Computed values

DFT (PBEsol) run on RbYF4 in P4/mmm finished: calculated bandgap = 6.1 eV
DD-r²SCANH run on monoclinic In2AlGaP3As in #8, (010) plane strained biaxially by +1% finished: calculated bandgap = 1.8 eV
optB88-vdW run on tetragonal ordered PbS0.5Se0.5 in #141 finished: calculated bandgap = 0.5 eV; vs lab value: PbS0.5Se0.5 (alloy, Fm-3m): band gap = 0.33 eV (300 K)
DFT (PBEsol) run on rhombohedral ordered Mg0.5Zn0.5Te in #160, +1.5% equibiaxial strain in (0001), other strain components zero finished: calculated bandgap = 1.2 eV
HISS run on orthorhombic MgZr3N in #47, (100) plane strained biaxially by -2.4% finished: calculated bandgap = 0.0 eV
HSE06 hybrid DFT run on orthorhombic NiAuIn in #74 finished: calculated bandgap = 0.0 eV
DD-RSH-CAM run on MgS in R3m finished: calculated bandgap = 5.5 eV
r²SCAN+rVV10 run on rhombohedral Ge2S3 in #148, +2% [0001] uniaxial strain, lateral dimensions fixed finished: calculated bandgap = 0.5 eV
HSE06@PBE run on tetragonal ordered In0.25Al0.75Sb in #115, same cell size and shape as GaAl3Sb4 finished: calculated bandgap = 1.6 eV
HSE06 hybrid DFT run on monoclinic Ta2Nb4Mo5W in #8 finished: calculated bandgap = 0.0 eV
HSE06 hybrid DFT run on rhombohedral RhMn in #166 (remark: not the ground state; doubtful) finished: calculated bandgap = 0.0 eV
HSE06 hybrid DFT run on rhombohedral HGaO2 in #166, same cell size and shape as HAlO2 finished: calculated bandgap = 6.4 eV; vs lab value: HGaO2 (α, orthorhombic, Pnma): optical gap = 5.27 eV (direct allowed, sol-gel film on quartz annealed at 300 C, UV-VIS absorption)
HSE06 hybrid DFT run on hexagonal AgTaCu2 in #187 finished: calculated bandgap = 0.0 eV
HSE06 hybrid DFT run on α-AgGaO2 in R-3m, at 5 GPa finished: calculated bandgap = 2.1 eV; vs lab value: AgGaO2 (3-layer polytype, R-3m) at ambient pressure: band gap = 2.5 eV (powder, diffuse reflectance)
DFT (PBEsol) run on orthorhombic SiC in #44, (100) plane strained biaxially by +0.8% finished: calculated bandgap = 0.2 eV; vs lab value: unstrained SiC (hexagonal, P63mc): band gap = 3.0 eV (293 K)
RS-DDH run on cubic Al3BN4 in #215, P = 6 GPa finished: calculated bandgap = 5.2 eV
PBE0 run on monoclinic BeCdSe2 in #8, -2.25% equibiaxial strain in (010), other strain components zero finished: calculated bandgap = 3.4 eV
HSE06 hybrid DFT run on B8 BeSe finished: calculated bandgap = 1.1 eV; vs lab value: BeSe (F-43m): band gap = 4.2 eV
r2SCAN meta-GGA run on CuLuSe2 in P3m1, on the lattice of CuGaSe2 finished: calculated bandgap = 0.6 eV
HSE06 hybrid DFT run on SrIn2O4 in Pnma, -2% biaxial strain in the (010) plane finished: calculated bandgap = 3.6 eV; vs lab value: unstrained SrIn2O4 (orthorhombic, Pnma): band gap = 3.67 eV (powder, diffuse reflectance)
DFT (PBEsol) run on trigonal Pb3STe2 in #164 finished: calculated bandgap = 0.5 eV
HSEsol run on trigonal MgAgCl3 in #162, (11-20) plane strained biaxially by +1.2% finished: calculated bandgap = 4.4 eV
DFT (PBEsol) run on monoclinic LiRuO3 in #11 finished: calculated bandgap = 0.0 eV
HSE06+D3(BJ) run on monoclinic ThSe2Cl2 in #12 finished: calculated bandgap = 1.8 eV
DFT (PBEsol) run on InGaBAlSb4 in Pm finished: calculated bandgap = 0.0 eV
HSE06 hybrid DFT run on trigonal Cs2LiRhF6 in #164 finished: calculated bandgap = 4.8 eV
DFT-LDA run on Y2CrN in R-3m, -1.5% biaxial strain in the (0001) plane finished: calculated bandgap = 0.0 eV
DD-RSH-CAM run on zinc-blende AlN, +4.5% [001] uniaxial strain, lateral dimensions fixed finished: calculated bandgap = 5.2 eV; vs lab value: unstrained AlN (zincblende, F-43m): band gap = 5.34 eV
HSE06 hybrid DFT run on tetragonal BaLaCuO4 in #107, +3% equibiaxial strain in (001), other strain components zero (remark: doubtful: it relaxed to a cell whose proportions differ from the given one's by over 8%) finished: calculated bandgap = 0.0 eV
HISS+SOC run on monoclinic In3Al3As2N3Sb in #8 finished: calculated bandgap = 0.0 eV
HSE06 hybrid DFT run on monoclinic BeZnCd4S6 in #8 finished: calculated bandgap = 2.7 eV
TASK run on orthorhombic BTe in #42 finished: calculated bandgap = 1.9 eV